Simulation summary

## Bi2Te3 [R-3m], sheet, 2 layers
DFT (LDA) results
calculated band-gap energy: 0.45 eV
measured: Bi2Te3 (rhombohedral tetradymite, R-3m): band gap 0.14 eV (film, 10 layers, 300 K, ARPES)

## In2GaSb2As [No. 8], (010) face, 9.0 Å slab
HSE06+D3(BJ) results
calculated band-gap energy: 1.39 eV

## In2TeSe, ultrathin sheet
DFT-PBE results
calculated band-gap energy: 1.37 eV

## In6Ga2Se3S5, ultrathin sheet
DFT-PBEsol results
calculated band-gap energy: 1.88 eV

## CaZnF4 [No. 65], (010) face, 10.6 Å slab
DFT-PBEsol results
calculated band-gap energy: 4.32 eV

## MgZnTe2 [No. 115]
PBE0 results
calculated band-gap energy: 3.04 eV

## CsSi [No. 63], (001) face, 9.7 Å slab
AM05 results
calculated band-gap energy: 0.00 eV

## Sr2ZrTiO6 [P4mm]
DFT-PBEsol results
calculated band-gap energy: 2.54 eV

## zinc blende AlP [No. 216], (110) face, 11.7 Å slab
PBE+D3 results
calculated band-gap energy: 1.29 eV
measured: bulk AlP (F-43m): band gap 2.45 eV (300 K, indirect absorption edge)

## Sb2STe2 [C2/m]
HSE06@PBE results
calculated band-gap energy: 0.41 eV

## Ge2NBr [No. 31], ultrathin sheet, 2 ML
r2SCAN+rVV10 results
calculated band-gap energy: 1.02 eV

## I-AuBr
PBE+D3(BJ) results
calculated band-gap energy: 1.75 eV

## t-ZrO2, (100) face, 5.4 Å slab
HSE06@PBE results
calculated band-gap energy: 4.41 eV
measured: bulk ZrO2 (tetragonal, P42/nmc): band gap 5.8 eV

## InGaAs2 [No. 31], (100) face, 6.2 Å slab
HSEsol results
calculated band-gap energy: 0.92 eV
measured: Ga0.5In0.5As (alloy): band gap 0.8 eV (polycrystal, 100 K, direct, n = 5e16 to 2.5e18 cm-3, photoconductivity)

## Ga4Te2SeS [No. 8]
HSE06@PBE results
calculated band-gap energy: 1.06 eV

## In5NP3As [No. 44], (010) face, 4.1 Å slab
DFT-HSE06 results
calculated band-gap energy: 1.24 eV

## WSeTe [No. 186], ultrathin sheet, 1L
rev-vdW-DF2 results
calculated band-gap energy: 1.41 eV

## PdNiSi2 [P21/m], (010) surface, 10.1 Å film
DFT-r2SCAN results
calculated band-gap energy: 0.00 eV

## NbWSi4 [No. 65]
vdW-DF-cx results
calculated band-gap energy: 0.00 eV

## CaF2 [Pnma]
PBE+D3(BJ) results
calculated band-gap energy: 7.45 eV
measured: CaF2 (Fm-3m): band gap 12.5 eV

## rock salt TlBr, (001) face, 10.2 Å slab
PBE0@PBE results
calculated band-gap energy: 4.15 eV
measured: bulk TlBr (Pm-3m): band gap 2.68 eV

## In3AlP4 [No. 156], (11-20) face, 8.1 Å slab
RPBE results
calculated band-gap energy: 1.90 eV
measured: In3AlP4 (alloy, P63mc): band gap 2.05 eV (nanostructure, 300 K, cathodoluminescence)

## Bi2O2S [No. 139], (101) face, 3.6 Å slab
r2SCAN+D3(BJ) results
calculated band-gap energy: 2.15 eV

## SiC [No. 187], ultrathin sheet, 2 ML
HSE06@PBE results
calculated band-gap energy: 2.86 eV
measured: bulk SiC (4H, P63mc): band gap 3.2 eV (scanning tunnelling spectroscopy)

## ReAg2Cl6 [R-3]
HSE06@PBE results
calculated band-gap energy: 2.29 eV

## Li4MgHg2Ge [R3m]
DFT-PBEsol results
calculated band-gap energy: 0.00 eV

## Ga4AlSb5 [No. 160]
PBEsol+D3 results
calculated band-gap energy: 0.00 eV
measured: Al0.2Ga0.8Sb (alloy, F-43m): band gap 0.94 eV (300 K, cast ingot, p-type 8.6e17 to 2.8e18 cm-3, optical)

## Ge3HfSi2N8 [No. 5]
HSE06@PBE results
calculated band-gap energy: 3.32 eV

## SiGe5N8 [Pm]
HSE06@PBE results
calculated band-gap energy: 3.69 eV

## In3GaTe2Se2 [C2], (100) surface, 4.1 Å film
DFT-HSE06 results
remark: doubtful: the cells may differ in a second way, such as a distortion that only some of them made, so their differences needn't come from the stated change
calculated band-gap energy: 2.08 eV

## Li2PdH4 [No. 139], (101) face, 14.7 Å slab
DFT-HSE06 results
calculated band-gap energy: 2.74 eV

## SnGeSi4 [Cm], (010) surface, 6.0 Å film, hydrogen-capped
DFT-PBEsol results
calculated band-gap energy: 1.39 eV